First-principles data

At the HSE06 level, VInO3 (space group R3c, rhombohedral) shows a net moment of 0.40 μB/atom.

At the HSE06 level, the (101) surface plane of Ti2Co (space group I4/mmm, tetragonal) (11.3 Å thick film) shows a net moment of 0.25 μB/atom.

According to r²SCAN+rVV10, the (10-11) surface plane of Co2PdNi2 (space group R-3m, rhombohedral) (6.6 Å thick film) has a net moment of 1.14 μB/atom.

At the PBEsol level, the (110) surface of Pt4Ni5 (space group C2/m) (6.7 Å film) shows a net moment of 0.64 μB/atom.

At the HSE06 level, the (001) surface plane of vanadium(III) oxyfluoride (VOF) (space group P4_12_12, tetragonal) (9.1 Å thick film) shows a net moment of 0.67 μB/atom.

At the HISS level, the (010) surface plane of CuMnBiSe3 (space group P2_1/m, monoclinic) (7.8 Å thick film) (remark: not the ground state) shows a net moment of 0.83 μB/atom.

At the r²SCAN level, RuAg6Pd2 (space group Immm, orthorhombic) shows a net moment of 0.29 μB/atom.

According to N12, the (100) surface plane of Pt6Ni2Al (space group C2/m, monoclinic) (8.1 Å thick film) has a net moment of 0.23 μB/atom.

According to r²SCAN, the (10-10) surface plane of Nb2Cu3Al (space group P6_3/mmc, hexagonal) (8.5 Å thick film) has a net moment of 0.08 μB/atom.

According to r²SCAN, rhombohedral lanthanum cobalt manganese oxide has a net moment of 0.60 μB/atom. Measurements on La2CoMnO6 (P21/c) find a saturation moment per atom of 0.568 μB (powder, 5 K, vibrating-sample magnetometry at 5 T).

According to r²SCAN, the (100) surface plane of CaVAs2O8 (space group C2/m, monoclinic) (4.0 Å thick film) has a net moment of 0.08 μB/atom.

According to r²SCAN+rVV10, TiCr2Te2S4 (space group Cm) has a net moment of 0.55 μB/atom.

At the LDA level, a sheet of Fe3GeTe2 (space group P63/mmc) (1 layer) shows a net moment of 0.99 μB/atom.

According to HSE06, Fe8Zn (space group I4/mmm, tetragonal) has a net moment of 2.50 μB/atom.

According to r²SCAN, a (010)-oriented slab of IrNiO4 (approximately 12 Å in thickness, {110}-oriented in the parent tetragonal frame, nitrogen in place of the outermost oxygen) has a net moment of 0.29 μB/atom.

According to r²SCAN+rVV10, the (110) surface plane of Ba2FeBiO6 (space group Fm-3m, cubic) (8.7 Å thick film) (remark: not the ground state) has a net moment of 0.37 μB/atom.

According to r²SCAN, the (10-11) surface of ZrMn6Ge6 (space group P6/mmm) (11.5 Å film) has a net moment of 1.21 μB/atom.

According to r²SCAN+rVV10, the (110) surface plane of V4MoMn5 (space group P4/mmm, tetragonal) (6.0 Å thick film) (remark: doubtful) has a net moment of 0.52 μB/atom.

At the rVV10 level, a 2D sheet of CrSeI (space group Pmmn, orthorhombic) (1 monolayer) shows a net moment of 1.00 μB/atom.

According to PBEsol+SOC, a (111) film of Mn3Sb (about 9 Å thick, with Rh for the outermost Mn) has a net moment of 0.93 μB/atom.

At the HSE06 level, the (100) surface plane of Fe5O8 (space group C2/m, monoclinic) (14.3 Å thick film) (remark: doubtful: the run may have ended in a false, metastable or unconverged electronic or spin state) shows a net moment of 1.28 μB/atom.

At the r²SCAN level, the (100) surface plane of NpOS (space group P4/nmm, tetragonal) (3.7 Å thick film) shows a net moment of 1.00 μB/atom.

According to PBEsol, the (101) surface plane of Fe3Pt2Ni (space group P4/mmm, tetragonal) (10.3 Å thick film) has a net moment of 1.67 μB/atom.

At the r²SCAN level, the (001) surface plane of orthorhombic YVO3 (5.2 Å thick film) shows a net moment of 0.40 μB/atom.